Computed values

According to r2SCAN+rVV10, orthorhombic C4H12Cl4FeN (space group Pma2) has an occupation n_2p per N atom of 2.3, a centre of gravity of the occupied N 2p states with respect to the top of the valence band of -5.57 eV, an occupation n_1s per H atom of 0.6, a centre of gravity of the occupied H 1s states with respect to the top of the valence band of -4.63 eV, an occupation n_3d per Fe atom of 6.0 and a centre of gravity of the occupied Fe 3d states with respect to the top of the valence band of -3.50 eV.
At the r²SCAN level, tetragonal Ir4P3TiY2 (space group P-4m2) shows a mean Bader atomic volume of yttrium of 14.1 Å3, a mean Bader atomic volume of titanium of 9.8 Å3, a mean Bader atomic volume of iridium of 20.3 Å3 and a mean Bader atomic volume of phosphorus of 15.2 Å3.
At the r²SCAN level, monoclinic AlMg6Sr2 (space group C2/m) shows a Drude plasma energy ħΩ_p of 3.82 eV, a root mean square (RMS) electron velocity on the Fermi surface of 5.81 ×10⁵ m/s, a bulk resistivity × electron mean free path of 20.9 ×10⁻¹⁶ Ω m², a lowest plasma frequency ω_p of 3.58 eV, a largest principal value of ω_p of 3.96 eV and a resistivity scaling figure of merit ρλ for the best axis of 19.5 ×10⁻¹⁶ Ω m².
According to r²SCAN, tetragonal GaIr4Zn3 (space group I4/mmm) has an absorption cross section per particle volume (C_abs/V) for a small sphere immersed in water, 400 to 700 nm of 20 μm²/μm³ and an absorption cross section per particle volume (C_abs/V) for a small sphere immersed in water, 700 to 1350 nm of 7.5 μm²/μm³.
According to r²SCAN, orthorhombic Ge4Y3 (space group Cmcm) has a g(E_F) of 0.28 per eV per atom.
At the r²SCAN level, orthorhombic B4WY (space group Pbam) shows an elastic stiffness constant C44 of 215 GPa, an elastic stiffness constant C55 of 212 GPa and an elastic stiffness constant C66 of 220 GPa.
At the r2SCAN+rVV10 level, monoclinic O9S2W (space group P21/c) shows an electron effective mass m* of 13.00 mₑ.
At the r²SCAN level, cubic HgPr (space group Pm-3m) (remark: metallic, and in good metals electrons carry most of the heat) shows a B/G of 3.30, a P-wave velocity V_P of 2.92 km/s, a shear sound velocity of 1.36 km/s, an average sound speed v_avg of 1.53 km/s, a θ_D of 149 K and a minimum phonon thermal conductivity of 0.34 W/m·K.
According to r²SCAN, orthorhombic C2Hf2Ti (space group Pmmn) has an E_form of -0.83 eV per atom.
At the r²SCAN level, Sc5Pd4Pt (space group P4/mmm) shows an unscreened Drude plasma energy of 6.34 eV, a minimum unscreened plasma energy over polarizations of 5.86 eV, a lowest plasmon energy of 10.81 eV, a Q_LSP (−ε′/ε″) at 633 nm of 0.98, an α_s (opaque sample) of 37 % and a visible light transmittance of a 10 nm film of 58 %.
According to r2SCAN+rVV10, monoclinic FeRbSe2 (space group C2/c) has a maximum sphere-projected spin moment of 3.34 μ_B. Experiment gives FeRbSe2 (C2/c) an ordered moment of 2.66 μB (powder, for Fe, neutron diffraction).
According to r2SCAN+U, monoclinic Ag2CoF6Mg (space group P21/c) has a theoretical direct band gap of 2.32 eV.